We ran PBEsol on KCsClI (No. 123) and found that its ΔE_mix vs. P4/mmm K₂ClI and P4/mmm Cs₂ClI is 40.29 meV per atom.

We ran r2SCAN on ordered Sb₂Se₁.₅Te₁.₅ (No. 6) and found that its calculated Eg is 0.26 eV. Experimentally, Sb2Se1.5Te1.5 (alloy) has an optical gap of 0.09 eV (optical properties).

When an yttrium orthoniobate(001) slab (No. 13) (5.3 Å thick) is calculated with SCAN (remark: doubtful: it includes the strain energy of another functional's geometry), the γ_surf is 1.01 J/m^2.

When a sheet of VF4 is calculated with r2SCAN, the highest spin moment of any atom is 0.993 μB.

When the (11-20) surface of Mo2Co2NiSi4 (P3m1) (7.5 Å film) is calculated with PBEsol, the γ_surf is 2.20 J/m^2.

When VGaSe₄ (No. 82) is calculated with PET-MAD-S 1.6 (machine-learned potential), the arithmetic mean of the Voigt and Reuss shear moduli is 12.16 GPa, the Young's modulus E in the Hill approximation is 29.81 GPa, the elastic stiffness coefficient c11 is 29.11 GPa, the elastic stiffness coefficient c12 is 3.96 GPa, the elastic stiffness coefficient c13 is 17.33 GPa and the elastic stiffness coefficient c33 is 41.43 GPa.

We ran HSE06 on a free-standing 2D crystal of ordered Hf₀.₅Zr₀.₅S₂ and found that its ionization potential is 6.93 eV.

When Co₃Fe₅ (No. 229) is calculated with PBEsol (remark: doubtful), the D(E) averaged from about 0.4 eV below to about 0.4 eV above EF is 0.690 states/eV per atom.

We ran HSEsol on a tin(IV) oxide(0001) slab (No. 154) (10.4 Å thick) and found that its calculated direct band gap is 3.323 eV. Experimentally, bulk SnO2 (rutile, P42/mnm) has a band gap of 3.8 eV (powder, UV-vis-NIR diffuse reflectance).

When the (10-10) surface of 2H-GaCuO2 (P63/mmc) (10.5 Å film) is calculated with PBE, the average distance from each atom to its closest neighbor is 1.892 Å, the film thickness measured between the outermost atomic centers is 9.558 Å and the shortest interatomic distance d_min is 1.864 Å.

We ran r2SCAN on the Ge_Al defect (next to 1 As and 3 P) in Al₂Ga₃P₃As₂ (No. 8) (sublattice concentration 1/6) and found that its substitution energy is 2.36 eV.

We ran PBEsol on a TaTiN₂(101̄0) slab (No. 164) (7.6 Å thick) and found that its vacuum work function is 4.14 eV.

We ran rSCAN on the O_N defect (site 3 of 3) in ordered Hf₀.₈Zr₀.₂N (No. 71) (with 20% oxygen) and found that its D(E) averaged from about 0.4 eV below to about 0.4 eV above EF is 0.336 states/eV per atom.

We ran PBEsol on a (001)-cut slab of CoRuSi₂ (ca. 9 Å thick, outermost ruthenium exchanged for palladium) and found that its average distance from each atom to its closest neighbor is 2.339 Å, its z_max − z_min of the atomic positions is 7.621 Å and its nearest-neighbour separation between a substitutional atom and the host film is 2.377 Å.

When the neutral V_W defect (6-fold site) in W₂ZnCdO₈ (No. 3) (24-atom simulation cell, with respect to the elemental phases) is calculated with LAK (remark: doubtful: it includes the strain energy of another functional's geometry), the formation enthalpy is 17.67 eV.

When a free-standing 2D crystal of aurous bromide is calculated with PBEsol, the a-axis length is 5.752 Å, the b-axis length is 5.872 Å and the z_max − z_min of the atomic positions is 4.012 Å.

When a B2 rhodium aluminide(110) slab (8.5 Å thick) is calculated with PBE, the vacuum work function is 4.81 eV.

When a wurtzite zinc monosulfide(101̄0) slab (10.0 Å thick) is calculated with PET-OMAD-S (machine-learned potential), the γ_surf is 0.46 J/m^2.

We ran r2SCAN+D3(BJ) on ZrTiO4 (I-4m2) and found that its volume is 12.8 Å3/atom.

We ran HSE06 on a sheet of CuTe2Cl and found that its CBM depth below vacuum is 4.16 eV.

When a FeRbS₂(001) slab (No. 15) (9.5 Å thick) is calculated with PBEsol, the highest spin moment of any atom is 1.997 μB.

When a rutile hafnium(IV) oxide(100) slab (7.3 Å thick) is calculated with HSE06@PBE, the calculated Eg is 5.65 eV. Experimentally, bulk HfO2 (monoclinic, P21/c) has a band gap of 5.8 eV.

When a neutral La vacancy in LaTaO4 (Cmc21) (24-atom cell, from the pure elements) is calculated with LDA, the formation enthalpy is 12.92 eV.

When AlGaIn₂SbAs₃ (No. 25) is calculated with LDA, the longitudinal sound speed in the polycrystalline material is 4.424 km s⁻¹, the shear sound speed (polycrystalline) is 2.438 km s⁻¹ and the Debye temperature from elastic constants is 272.5 K.

We ran PBEsol on an ordered Cd₀.₅Zn₀.₅O(112̄0) slab (No. 156) (6.7 Å thick) and found that its γ_surf is 0.76 J/m^2.

We ran EAM (force field) on a CuAl₂(001) slab (No. 10) (19.6 Å thick) and found that its γ_surf is 1.26 J/m^2.

We ran PBEsol on a GaPtLi₂(110) slab (No. 216) (8.5 Å thick) and found that its vacuum work function is 3.90 eV.

When a rock salt hafnium(III) nitride(001) slab (No. 225) (4.5 Å thick) is calculated with RPBE, the D(E) averaged from about 0.2 eV below to about 0.2 eV above EF is 0.430 states/eV per atom.

We ran PBE on a BiPd₂Sb(112̄0) slab (No. 187) (6.3 Å thick) and found that its D(E) averaged from about 0.2 eV below to about 0.2 eV above EF is 0.702 states/eV per atom.

When a Ga₂AlIn₃P₃As₃(101̄0) slab (No. 157) (6.2 Å thick) is calculated with HSE06@PBE, the ionization potential is 5.71 eV.

When rock-salt BaS (Fm-3m) is calculated with PET-OMAD-S (machine-learned potential), the volume is 31.9 Å3/atom. Experiment gives it a volume of 32.58 Å³/atom (diffraction).

We ran PBEsol on ordered CdAs₀.₅P₁.₅ (No. 5) and found that its ΔHf is -0.08 eV/atom.